Simulation summary

orthorhombic YGa in Cmcm, -1% [100] uniaxial strain by r2SCAN → V/N 24 Å3/atom [experiment: unstrained YGa (Cmcm): volume 23.79 Å³/atom (diffraction)]
tetragonal LiLuCl<sub>4</sub> in I4<sub>1</sub>/a, (100)-plane biaxial strain: +2.4%, cell clamped out of plane by r2SCAN → mean nearest-neighbour distance 2.448 angstrom, minimum first-shell coordination distance d<sub>min</sub> of Li 2.403 angstrom, largest Li–ligand distance in the first coordination shell 2.408 angstrom
MgSnF6 in R-3 by SevenNet-0 (machine-learned potential) → elastic stiffness coefficient c<sub>44</sub> 35.31 GPa, Poisson's ratio (Voigt–Reuss–Hill average) 0.023, longitudinal acoustic velocity (polycrystalline average) 3.786 km s⁻¹, S-wave velocity of the polycrystalline material 2.646 km s⁻¹, Debye temperature from elastic constants 348.9 K
tetragonal Rh<sub>6</sub>IrPt in P4/mmm by r2SCAN → calculated band gap 0.0 eV
monoclinic C<sub>2</sub>H<sub>2</sub>Cl<sub>4</sub> in P2<sub>1</sub>/c by rVV10 → V/N 17 Å3/atom
tetragonal Sc<sub>5</sub>Co<sub>4</sub>Si in P4/mmm by PBEsol → net magnetic moment μ 0.1 μB per atom
rhombohedral MgCrH<sub>6</sub> in R-3 by PBEsol+SOC → N(E) within ~0.2 eV of E<sub>F</sub> 0.110 states/eV per atom, maximum local spin moment 2.196 μB, maximum magnitude of the site-projected orbital moment 0.009 μB
CsHBr2 in I4/mcm, on the lattice of TlHBr2 by MACE-MPA-0 (machine-learned potential) → G<sub>H</sub> 7.46 GPa, polycrystalline Young's modulus (Hill) 20.18 GPa, elastic stiffness coefficient c<sub>11</sub> 32.40 GPa, elastic stiffness coefficient c<sub>12</sub> 20.44 GPa, elastic stiffness coefficient c<sub>13</sub> 18.59 GPa, elastic stiffness coefficient c<sub>33</sub> 26.70 GPa
monoclinic Ta<sub>2</sub>Se<sub>3</sub> in P2<sub>1</sub>/m, biaxially strained by -1.5% in the (100) plane by r2SCAN → V/N 20 Å3/atom
monoclinic CdSb<sub>2</sub>SeSCl<sub>2</sub> in Cm by PBEsol → enthalpy of formation -0.4 eV atom⁻¹
CsLaS2 in R-3m by HSE06@PBE → calculated band gap 3.4 eV
Ca2Au3P in R-3m by LDA (remark: doubtful: it includes the strain energy of another functional's geometry) → enthalpy of formation -0.6 eV atom⁻¹